Computed values

When Ta₂PbBaO₆ [P4/mmm] ((001)-plane biaxial strain: -1%) is calculated with GGA-PBEsol, the mean density of states in a window of roughly ±0.2 eV centred on EF is 0.327 states/eV per atom, the total energy per atom referenced to zero strain is 3.928 meV atom⁻¹ and the mean in-plane normal stress in the tension-positive convention is -4.610 GPa.

We ran WC on MnPd [P4/mmm] (remark: doubtful: the run may have ended in a false, metastable or unconverged electronic or spin state) and found that its mean density of states in a window of roughly ±0.4 eV centred on EF is 0.544 states/eV per atom and its largest local spin magnetic moment μ_spin is 3.621 μ_B. In the lab, MnPd (CuAuI type, P4/mmm) shows an ordered moment of 4.4 μB (for Mn, 298 K, neutron diffraction).

We ran r²SCAN on Rh₁₂Mn₂MoCr [I4/mmm] and found that its ΔHf is -0.22 eV/atom.

When PtCa₂O₄ [Cmmm] is calculated with HSE, the largest Pt–ligand distance in the first coordination shell is 2.051 Å.

We ran HSE06+D3 on C₁₀H₁₅N₃O₈ [P1] (at 2 GPa) and found that its calculated minimum vertical band gap is 5.734 eV.

When Sn₂SrBaF₁₂ [R3̄m] is calculated with GGA-PBEsol (remark: doubtful), the harmonic mean of the directional hole effective masses is 3.184 m₀.

When Re5Ni [P4/mmm] (on the lattice of Mn5Ni) is calculated with PBEsol+DMFT, the max. long-lived d moment (PM state) is 0.033 μ_B, the largest equal-time local magnetic moment of any d shell is 1.004 μ_B and the mass enhancement m*/m is 1.026.

We ran HSE on InSc₂Y₃N₆ [Pmm2] and found that its calculated VBM–CBM gap is 1.53 eV.

We ran SevenNet-l3i5 (machine-learned potential) on Pb₃Cd₂ZnV [C2/m] (remark: not the ground state) and found that its ΔHf is 0.27 eV/atom.

We ran WC on Li2SrGeS3Se [Cm] (on the lattice of Li2BaGeS3Se) and found that its harmonic mean of the directional hole effective masses is 0.883 m₀.

We ran r²SCAN on Rh₂VTa₃ [Fmm2] and found that its crystallographic density Dx is 13.53 g/cm^3, its avg. NN distance rNN is 2.633 Å, its a-axis lattice constant is 5.151 Å, its b is 8.682 Å, its c is 8.777 Å and its average nearest-neighbor distance at the 10-coordinate Rh site is 2.647 Å.

We ran r²SCAN on ordered Hf₁.₅Zr₀.₅O [C2/m] and found that its mean density of states in a window of roughly ±0.4 eV centred on EF is 0.352 states/eV per atom.

When Au₂PdMg₄ [R3̄m] is calculated with r²SCAN, the volume per atom is 18.6 Å³/atom.

We ran HSEsol on AlRuBi₂O₆ [R3̄] ((0001) in-plane biaxial strain of +1.5%, no out-of-plane cell relaxation) and found that its calculated VBM–CBM gap is 0.00 eV.

When FeTiN [P4/nmm] (uudd state) is calculated with r²SCAN (remark: doubtful), the energy difference E − E(ferromagnetic start) is 303.1 meV per Fe atom.

When Co₃Pu [R3̄m] ((0001)-plane biaxial strain: +0.5%) is calculated with GGA-PBEsol (remark: doubtful), the mean density of states in a window of roughly ±0.4 eV centred on EF is 1.997 states/eV per atom, the degree of spin polarisation around EF is 72.08 %, the largest local spin magnetic moment μ_spin is 4.547 μ_B, the total energy per atom referenced to zero strain is 0.560 meV atom⁻¹ and the mean in-plane normal stress in the tension-positive convention is 1.352 GPa.

When InBN₂ [P6̄m2] (using the GaBN₂ cell parameters) is calculated with r²SCAN+rVV10, the mean density of states in a window of roughly ±0.2 eV centred on EF is 0.189 states/eV per atom and the ⟨vF⟩ is 4.016 10⁵ m/s.

We ran rev-vdW-DF2 on CdI2-type zirconium diselenide and found that its volume per atom is 25.1 Å³/atom.

When CuIrI6 [C2/m] is calculated with r²SCAN+D3(BJ), the mean density of states in a window of roughly ±0.2 eV centred on EF is 0.720 states/eV per atom.

We ran GGA-PBEsol on CoPt₂Si [Fmmm] and found that its mean density of states in a window of roughly ±0.2 eV centred on EF is 0.575 states/eV per atom, its degree of spin polarisation around EF is -46.71 % and its largest local spin magnetic moment μ_spin is 0.884 μ_B.

We ran GGA-PBEsol on Co₃RuY₂ [R3̄m] and found that its ΔHf is -0.22 eV/atom.

When hexagonal-diamond germanium is calculated with Tersoff (force field) (remark: without LO-TO splitting), the highest-frequency Γ mode without LO–TO splitting is 330 cm^-1. In experiments on Ge (P63/mmc), the highest zone-centre phonon is 299 cm⁻¹ (4-layer polytype, powder, Raman).

We ran optPBE-vdW on Al₄In₂N₃P₃ [Cm] (remark: doubtful: it includes the strain energy of another functional's geometry) and found that its ΔHf is -0.61 eV/atom.

We ran GGA-PBEsol on ZnAgPtPd [I4/mmm] and found that its lowest zone-centre optic mode frequency (negative when imaginary) is 90.33 cm^-1.